Calculated properties

compound  space group  system  method  remark  computed Eg [eV]  measured
SiGe  Pmma  2 + 2 superlattice  LAK  -  0.94  Si0.5Ge0.5 (alloy, amorphous): optical gap 1.45 eV (film, hydrogenated a-Si,Ge:H, about 50 at.% Ge, glow discharge, Tauc plot)
ordered Si0.5Ge0.5O2  Pmma  2 + 2 superlattice  HSE  -  6.22  -
LaYCl6  P-6  -  LDA  -  3.86  -
Hg4Se2TeS  P3m1  1 + 1 superlattice  LDA  -  0.00  -
marcasite-type osmium diphosphide  Pnnm  -  r²SCAN  -  0.93  band gap 1.2 eV (C18)
HfZrV2Re2  Pmma  2 + 2 superlattice  GGA-PBE  -  0.00  -
PdPtCd4Zn2  Pmm2  2 + 2 superlattice  r²SCAN  -  0.00  -
In3AlPNSb2  Pmm2  2 + 2 superlattice  GGA-PBEsol  -  0.00  -
3R-MoSSe  R3m  -  GW (G₀W₀@PBE)  -  1.00  MoSSe (P3m1): optical gap 1.68 eV (film, 1 layer, photoluminescence)
TaNbW2Ge2Si6  Pm  1 + 1 superlattice  GGA-PBE  -  0.00  -
Pt2SSeTe2  P3m1  -  r²SCAN  -  0.00  -
WS2  -  sheet  HSEsol  -  2.43  -
IrPt  R-3m  1 + 1 superlattice  PW91  -  0.00  -
Sc2SeTe2  -  2D slab, two layers, parallel, Te over Te  HSE03  -  0.96  -
LaScNb2O8  I-4  -  PBE0  -  5.75  -
TaSTe  -  sheet, two layers, parallel, S over Ta  LDA  -  0.00  -
WSSe  -  2D slab, two layers, parallel, Se over S  HSE06@PBE  -  1.66  -
SnGeS3Se  P3m1  1 + 1 superlattice  PBE0  doubtful: the step to a band edge, which was taken from another method's bands, may not hold here  0.93  -
FePtB2  Pmc21  -  SCAN  -  0.00  -
AlGaAsP  Pmm2  2 + 2 superlattice  GGA-PBEsol  -  1.45  -
MoRu2Co  P-6m2  -  revPBE  -  0.00  -
stannic selenide  -  2D slab  HSE06@PBE  -  1.46  -
rutile hafnium dioxide  -  -  GGA-PBEsol  -  3.83  HfO2 (monoclinic, P21/c): band gap 5.31 eV (powder, 300 K, diffuse reflectance)
CaPbSn2F4I4  P4mm  1 + 1 superlattice  SCAN  -  1.99  -